Computed values

## PbSe2 (lead diselenide) in Pnnm, #58
HSE results
cell volume per atom: 32.2 Å^3/atom

## SrPt2GeAl in I-4m2
MACE-MPA-0 (machine-learned potential) results
cell volume per atom: 20.3 Å^3/atom

## B19 IrMo, uniaxial strain ε = -1% along [001]
r2SCAN+SOC results
cell volume per atom: 14.6 Å^3/atom
measured: unstrained IrMo (Pmma): volume = 14.64 Å³/atom (diffraction)

## PbCaBa2S4 in P2/m, #10
optPBE-vdW results
cell volume per atom: 29.2 Å^3/atom

## InTlSeBr6 in I-4, #82
GGA-PBEsol results
cell volume per atom: 29.6 Å^3/atom

## SnMn4Y2Si3 in Amm2, #38
GGA-PBEsol results
cell volume per atom: 16.3 Å^3/atom

## CuO (cupric oxide) in P42/mmc, #131
GGA-PBEsol results
cell volume per atom: 10.7 Å^3/atom
measured: CuO (C2/c): volume = 10.11 Å³/atom (diffraction)

## Lu3YS8 in P1, #1
optPBE-vdW results
cell volume per atom: 22.4 Å^3/atom

## CaPdGa6 in P4/mmm
MACE-MPA-0 (machine-learned potential) results
cell volume per atom: 19.7 Å^3/atom

## Tl2MgSiSe4 in I-42m, #121
SCAN+rVV10 results
cell volume per atom: 26.3 Å^3/atom

## Ba6SrCa2Zn3 in Cmm2, +1.5% biaxial strain in the (001) plane
PET-MAD-S 1.6 (machine-learned potential) results
cell volume per atom: 44.0 Å^3/atom

## In2Au2TeSe3 in P1, #1
LDA results
cell volume per atom: 25.2 Å^3/atom

## Zn2CdBeS4 in R3m, #160
r2SCAN+D3(BJ)-ATM+SOC results
cell volume per atom: 19.4 Å^3/atom

## Co2LaSrN2 in P-4m2, #115
PET-OMat-S (machine-learned potential) results
cell volume per atom: 16.5 Å^3/atom

## MoWTa2P4 in P-6m2, #187
r²SCAN results
cell volume per atom: 15.1 Å^3/atom

## Ir4CaSrGe4 in Cmmm, #65, biaxially strained by +1% in the (001) plane
optB88-vdW results
cell volume per atom: 19.3 Å^3/atom

## BiFe2SbO8 in Immm, #71, uniaxial strain ε = +1.6% along [100]
HSE results
cell volume per atom: 11.5 Å^3/atom

## Zn4Cu4As3P in I4mm
PET-OMAD-S (machine-learned potential) results
cell volume per atom: 14.9 Å^3/atom

## CaZnMg2O4 in Pmm2
LDA results
cell volume per atom: 10.1 Å^3/atom

## In2YLa3Se3S3 in Cm, #8
r2SCAN+SOC results
cell volume per atom: 27.6 Å^3/atom

## InBSb2 in P-4m2, #115
GGA-PBEsol results
cell volume per atom: 25.3 Å^3/atom

## BeLi2S2 in Ibam, #72
r²SCAN results
cell volume per atom: 14.8 Å^3/atom

## ZnCu2Pd2 in I4/mmm, #139
GGA-PBEsol results
cell volume per atom: 12.9 Å^3/atom

## V2SSe2Te in P3m1, #156
LDA results
remark: doubtful
cell volume per atom: 18.9 Å^3/atom

## MgAgCsTe2 in I-4m2, #119, uniaxial strain ε = -1.5% along [100]
PBEsol+D3(BJ)-ATM results
cell volume per atom: 29.9 Å^3/atom

## Mo4W2C5Si in P3m1, #156
r2SCAN+SOC results
cell volume per atom: 11.1 Å^3/atom

## alpha-cristobalite GeO2 in P41212, +2% biaxial strain in the (110) plane
r2SCAN+D3(BJ)-ATM results
cell volume per atom: 14.7 Å^3/atom
measured: unstrained GeO2 (P42/mnm): volume = 9.23 Å³/atom (diffraction)

## CrTaC in P3m1, #156, biaxially strained by +1.5% in the (11-20) plane
HSE results
cell volume per atom: 11.9 Å^3/atom

## MgSb2C2 in P-3m1, #164
r²SCAN results
cell volume per atom: 18.1 Å^3/atom

## GaInCu2Te2Se2 in P1, #1
PET-OMAD-S (machine-learned potential) results
cell volume per atom: 25.4 Å^3/atom

## InZnBa2 in P4/mmm, #123
mBEEF results
cell volume per atom: 37.3 Å^3/atom

## W3NbGeSi7 in P4mm
PET-MAD-S 1.6 (machine-learned potential) results
cell volume per atom: 13.8 Å^3/atom